[DFT-LDA] WTaSi2 (space group P-6m2): cell volume per atom = 14.9 Å³ per atom
[rVV10] BN (space group #42): cell volume per atom = 9.1 Å³ per atom; vs expt.: BN (F-43m): volume = 5.91 Å³/atom (diffraction)
[OFR2] Ta-Nb-Ru compound Ta2NbRu (space group #123): cell volume per atom = 16.4 Å³ per atom
[r²SCAN] CaCl2-type O2Pt: cell volume per atom = 10.8 Å³ per atom
[GGA-PBEsol] MgCdS2 (space group Cm): cell volume per atom = 23.6 Å³ per atom
[PET-OMAD-S (machine-learned potential)] TlPbTeBr (space group R3m): cell volume per atom = 34.7 Å³ per atom
[DFT-LDA] Sc-Cu-Ag compound Sc4CuAg3 (space group #229): cell volume per atom = 18.0 Å³ per atom
[PET-OMat-S (machine-learned potential)] orthorhombic Cu2GeSe3: cell volume per atom = 22.3 Å³ per atom; vs expt.: Cu2GeSe3 (Cc): volume = 21.48 Å³/atom (293 K, diffraction)
[rVV10] InSiS3 (space group C2/m): cell volume per atom = 22.9 Å³ per atom
[r2SCAN+D4] Al5AsN2P2 (space group #119): cell volume per atom = 15.9 Å³ per atom
[PET-OMAD-S (machine-learned potential)] Mg-Cd compound Mg2Cd (space group #15): cell volume per atom = 21.0 Å³ per atom
[r2SCAN+rVV10] Mo-Ru-Co compound MoRu4Co (space group #146): cell volume per atom = 13.2 Å³ per atom